Simulation summary

According to PBEsol, Ga$_3$PAsSb in Imm2 has a calculated widest gap near the Fermi level of 0.256 eV and a calculated gap between filled and empty levels of 0.256 eV. According to LDA, the neutral point defect S$_{\mathrm{Se}}$ in Sn$_2$SSe in Pmn2$_1$ (calculated in a cell of 32 atoms) has a calculated widest gap near the Fermi level of 0.795 eV and a calculated gap between filled and empty levels of 0.795 eV. According to rSCAN, the point defect Sn$_{\mathrm{Sb}}$ in B$_2$SbAs in P$\bar{4}$m2 (1/8 substitution) has a calculated widest gap near the Fermi level of 0.934 eV and a calculated gap between filled and empty levels of 0.000 eV. According to HSE06@PBE, the neutral point defect Si$_{\mathrm{Ge}}$ in GeSi$_9$ in R3m (calculated in a cell of 40 atoms) has a calculated widest gap near the Fermi level of 1.122 eV and a calculated gap between filled and empty levels of 1.122 eV. According to PBEsol, the point defect Sn$_{\mathrm{In}}$ in InGa$_2$AlO$_6$ in R3 (1/4 substitution) has a calculated widest gap near the Fermi level of 2.316 eV and a calculated gap between filled and empty levels of 0.000 eV. At the PBEsol level, a neutral In interstitial in In2Al5AsSb6 in P1 (28-atom cell) shows a calculated widest gap near the Fermi level of 0.545 eV and a calculated gap between filled and empty levels of 0.000 eV. According to PBEsol+D3, the neutral point defect V$_{\mathrm{Al}}$ in aluminium nitride (AlN) (36-atom simulation cell, -0.5% equibiaxial strain parallel to (0001)) has a calculated widest gap near the Fermi level of 3.422 eV and a calculated gap between filled and empty levels of 0.377 eV. Measurements on undoped AlN (P63mc) find a band gap of 6.02 eV (298 K, direct). According to AM05, Ga4AlAs5 in Cm has a calculated widest gap near the Fermi level of 0.402 eV and a calculated gap between filled and empty levels of 0.402 eV. Experiment gives Al0.2Ga0.8As (alloy, F-43m) a band gap of 1.7 eV (film, host layers of quantum well solar cell). According to HSE06, a neutral P-on-S antisite (site 2 of 3) in TiP2S6 in Fdd2 (36-atom cell) (remark: doubtful) has a calculated widest gap near the Fermi level of 1.561 eV. According to PBEsol, the point defect Se$_{\mathrm{S}}$ in zincblende cadmium(II) sulfide in F$\bar{4}$3m (1/16 substitution) has a calculated widest gap near the Fermi level of 0.960 eV and a calculated gap between filled and empty levels of 0.960 eV. In experiments on undoped CdS (sphalerite, F-43m), the band gap is 2.42 eV (298 K). At the PBE+D3 level, the point defect Te$_{\mathrm{Sb}}$ in Al$_3$As$_2$Sb in P3m1 (1/4 substitution) shows a calculated widest gap near the Fermi level of 0.988 eV and a calculated gap between filled and empty levels of 0.000 eV. At the PBEsol level, the neutral point defect Sn$_{\mathrm{Si}}$ (site 1 of 2) in SnGeSi$_2$O$_8$ in Cmm2 (calculated in a cell of 24 atoms) shows a calculated widest gap near the Fermi level of 2.658 eV and a calculated gap between filled and empty levels of 2.658 eV. At the LDA level, a neutral H vacancy (site 1 of 2) in a sheet of MgH4ZnO4 (20-atom cell) shows a calculated widest gap near the Fermi level of 2.968 eV and a calculated gap between filled and empty levels of 0.000 eV. At the PBE level, the point defect Sn$_{\mathrm{Ge}}$ (site 1 of 3) in Ge$_3$Si$_7$ in Cm (1/9 substitution) shows a calculated widest gap near the Fermi level of 0.418 eV and a calculated gap between filled and empty levels of 0.418 eV. When Si0.70Ge0.30 (alloy, amorphous) is measured, the optical gap is 1.5 eV (film, hydrogenated amorphous alloy). At the PBEsol+U level, NiSb$_2$O$_4$ in P4$_2$/mbc (remark: not the ground state) shows a calculated widest gap near the Fermi level of 1.973 eV and a calculated gap between filled and empty levels of 1.973 eV. At the r2SCAN level, SrHBr in P4/nmm shows a calculated widest gap near the Fermi level of 4.268 eV and a calculated gap between filled and empty levels of 4.268 eV. According to LDA, beryllia (BeO) in P4$_2$/mnm has a calculated widest gap near the Fermi level of 7.217 eV and a calculated gap between filled and empty levels of 7.217 eV. Measurements on BeO (wurtzite, P63mc) find a band gap of 10.6 eV. According to AM05, Sb substituting for Te in a sheet of GaTe (1 in 18) has a calculated widest gap near the Fermi level of 1.310 eV and a calculated gap between filled and empty levels of 0.000 eV. At the PBE+D3(BJ) level, the neutral point defect V$_{\mathrm{Zr}}$ (site 2 of 3) in Zr$_2$S$_3$Se in P$\bar{3}$m1 (calculated in a cell of 36 atoms) shows a calculated widest gap near the Fermi level of 0.366 eV and a calculated gap between filled and empty levels of 0.366 eV. At the HSE06@PBE level, a neutral Sn-on-Si antisite in SnSiO4 in P-421m (24-atom cell) shows a calculated widest gap near the Fermi level of 3.838 eV and a calculated gap between filled and empty levels of 3.838 eV. According to r2SCAN, the point defect Al$_{\mathrm{C}}$ in CsCNS in Pnma (1/8 substitution) has a calculated widest gap near the Fermi level of 1.617 eV and a calculated gap between filled and empty levels of 1.313 eV. According to HSEsol, the point defect S$_{\mathrm{As}}$ in WZ aluminium arsenide (1/18 substitution) has a calculated widest gap near the Fermi level of 1.793 eV, a calculated gap between filled and empty levels of 0.000 eV and a largest spin moment on one atom of 0.047 μB. In the lab, undoped AlAs (F-43m) shows a band gap of 2.17 eV (300 K, indirect). According to PBEsol, a neutral Sb vacancy in InAlSb2 in P-4m2 (under +1% of biaxial strain in the (001) plane, 32-atom cell) has a calculated widest gap near the Fermi level of 0.402 eV and a calculated gap between filled and empty levels of 0.000 eV. According to PBE0@PBE, the neutral point defect O$_{\mathrm{i}}$ in B3 zinc(II) oxide (calculated in a cell of 32 atoms) has a calculated widest gap near the Fermi level of 3.003 eV and a calculated gap between filled and empty levels of 3.003 eV. As measured, undoped ZnO (zinc blende, F-43m) has a band gap of 3.27 eV. At the LAK level, the neutral point defect Si$_{\mathrm{i}}$ in GeSi$_3$ in Pmn2$_1$ (32-atom simulation cell, +1.5% equibiaxial strain parallel to (001)) shows a calculated widest gap near the Fermi level of 0.321 eV and a calculated gap between filled and empty levels of 0.000 eV. According to PBE, Sc$_4$InN$_5$ in R$\bar{3}$m has a calculated widest gap near the Fermi level of 0.519 eV and a calculated gap between filled and empty levels of 0.519 eV. According to PBE, the point defect P$_{\mathrm{Si}}$ in SiGe in Pmma (1/16 substitution) has a calculated widest gap near the Fermi level of 0.370 eV and a calculated gap between filled and empty levels of 0.000 eV. Experimentally, Si0.5Ge0.5 (alloy, amorphous) has an optical gap of 1.45 eV (film, hydrogenated a-Si,Ge:H, about 50 at.% Ge, glow discharge, Tauc plot). According to GFN1-xTB (tight binding), C$_2$Si in P3m1 (biaxial ε$_∥$ = -1.2% in (0001) ∥ {111}_cubic) has a calculated widest gap near the Fermi level of 1.831 eV and a calculated gap between filled and empty levels of 1.831 eV. At the LDA level, the neutral point defect N$_{\mathrm{i}}$ in zincblende gallium(III) nitride (calculated in a cell of 32 atoms) shows a calculated widest gap near the Fermi level of 1.266 eV and a calculated gap between filled and empty levels of 0.000 eV. As measured, undoped GaN (zincblende, F-43m) has a band gap of 3.3 eV (0 K). According to vdW-DF-cx, the point defect I$_{\mathrm{S}}$ (site 3 of 4) in InGa$_3$S$_4$ in P3m1 (1/16 substitution) (remark: doubtful: the moment doesn't fit the electron count, so bands are partly filled on this k-mesh) has a calculated widest gap near the Fermi level of 1.050 eV and a calculated gap between filled and empty levels of 0.000 eV. At the PBEsol level, indium gallium zinc oxide (InGaZnO$_4$) in R3m shows a calculated widest gap near the Fermi level of 1.104 eV and a calculated gap between filled and empty levels of 1.104 eV. When InGaZnO4 (phase not stated) is measured, the band gap is 3.4 eV. According to HSE06@PBE, the neutral point defect V$_{\mathrm{C}}$ (site 2 of 5) in 15R-carborundum in R3m (calculated in a cell of 40 atoms) has a calculated widest gap near the Fermi level of 1.486 eV and a calculated gap between filled and empty levels of 0.520 eV. When undoped SiC (15R, R3m) is measured, the band gap is 2.9 eV (300 K).